First-principles data

Calculations on YAgW₂O₈ in C2/m (300 K) with DFT (r2SCAN) yield an a-axis lattice thermal conductivity of 1.3 W/mK, a lattice thermal conductivity along the b axis of 1.2 W/mK and a lattice part of the thermal conductivity along c of 1.3 W/mK.
Calculations on negative charge carriers (e⁻) in Nb₃Ru₅B₂ in P4/mbm with r2SCAN + spin-orbit coupling (remark: The undoped crystal's own electrons and holes change the coefficient by 10 μV/K or more up to 10²¹ per cm³ at 300 K, up to 10²¹ at 600 K and up to 10²¹ at 900 K, and the second set's often at heavier doping and lower temperature too. Those values, of which some even have their sign reversed, hang on the overlap, and on giving electrons and holes the same relaxation time. r2SCAN can close a real gap) yield a thermoelectric power at 600 K and a carrier density of 1e+18 cm⁻³ of 8 μV K⁻¹, a thermoelectric power at 600 K and a carrier density of 1e+19 cm⁻³ of 8 μV K⁻¹, a thermoelectric power at 600 K and a carrier density of 1e+20 cm⁻³ of 7 μV K⁻¹ and a thermoelectric power at 600 K and a carrier density of 1e+21 cm⁻³ of 3 μV K⁻¹.
With DFT (r2SCAN), we obtain for Fe₅Si₃ in P6₃/mcm a volume per atom of 11 Å3/atom. Measurements on Fe5Si3 (P63/mcm) find a volume of 11.58 Å³/atom (diffraction).
With r2SCAN+rVV10, we obtain for InTeF in P2₁/m (remark: has imaginary modes) a softest phonon mode frequency (negative if unstable) of -60 cm⁻¹, a maximum phonon frequency of 466 cm⁻¹ and a highest Γ-point LO phonon wavenumber of 466 cm⁻¹.